Computed values

Formula & Symmetry & Case & Functional & Remark & Calculated VBM–CBM gap [eV] & lab value \\
\hline
CdGeN2 & Pna21 & (010) surface, 6.9 Å film & HSE06 hybrid DFT & - & 2.15 & - \\
La6GaSb2 (lanthanum gallium antimonide) & - & (10-10)-cut slab, about 15 Å thick (on the ordered crystal's own axes), with Ce for the outermost La & DFT (PBEsol) & - & 0.00 & - \\
Cu3Nb2O8 & P-1 & (001) surface, 5.8 Å film & DFT (PBEsol) & not the ground state & 0.00 & Cu3Nb2O8 (P-1): band gap 2.5 eV (film, 145 nm, 295 K, UV-vis absorption edge) \\
Ca6VS7O & I4mm, no. 107 & - & HSE06 hybrid DFT & - & 2.66 & - \\
chalcopyrite ZnSnN2 & - & - & HSE12 & - & 1.60 & - \\
CoB (cobalt boride) & I4_1/amd, no. 141 & (110) slab, 6.2 Å film & HSE06 hybrid DFT & - & 0.00 & bulk CoB (Pnma): band gap 0 eV (a metal, no gap) \\
YCuP & P-6m2 & - & HISS & - & 0.00 & - \\
ZnMoO4 & P2/c & - & r2SCAN meta-GGA & - & 2.50 & band gap 3.17 eV (powder, diffuse reflectance) \\
CuNi3O4 (copper nickel oxide) & Fmmm, no. 69 & - & DFT (PBEsol) & - & 0.00 & - \\
PuSbTe & P4/nmm & (100) surface, 4.3 Å film & DFT (PBEsol) & - & 0.00 & - \\
TiNbSb & I4mm & - & HSE06 hybrid DFT & - & 0.00 & - \\
Ag4In5 intermetallic & - & (100)-cut slab, about 10 Å thick, with Sn for the outermost In & r2SCAN meta-GGA & - & 0.00 & - \\